With GGA-PBEsol, we obtain for FePt2Ga (space group P4/mmm) a bulk modulus of 218 GPa.
With HSE12, we obtain for calcium palladium platinum germanide (CaPdPtGe₂) (space group I4̄m2) a density of states within about 0.2 eV of the Fermi level of 0.377 states/eV per atom.
With PBEsol+SOC, we obtain for the Ti-Co compound TiCo (space group Pm3̄m) (-2.4% uniaxial strain along [111]) (remark: doubtful) a largest spin moment on one atom of 0.666 μB.
With GGA-PBEsol, we obtain for YIn3C3 (space group P63/mmc) a bulk modulus of 122 GPa.
Calculations on the Fe-Pt-Au compound FePt₆Au (space group P4/mmm) with SCAN (remark: doubtful) yield a density of states within about 0.2 eV of the Fermi level of 0.720 states/eV per atom and a spin polarisation near the Fermi level of -1.33 %.
Calculations on silver gold mercury oxide (Ag₃AuHg₂O₈) (space group P1̄) with HSE yield a volume of 12.9 Å³ per atom.
With r²SCAN+SOC, we obtain for vanadium chromium oxide (VCrO₂) (space group R3̄m) (remark: not the ground state) a theoretical band gap of 0.00 eV.
With MACE-MPA-0+D3(BJ) (machine-learned potential), we obtain for CS₂ (space group Pnma) (at 0.5 GPa) (remark: doubtful: it relaxed to a cell whose proportions differ from the given one's by over 8%; without LO-TO splitting) a highest zone-center phonon frequency of 1536 cm⁻¹. As measured, CS2 (Cmce) at ambient pressure has a highest zone-centre phonon of 1530 cm⁻¹ (ATR infrared).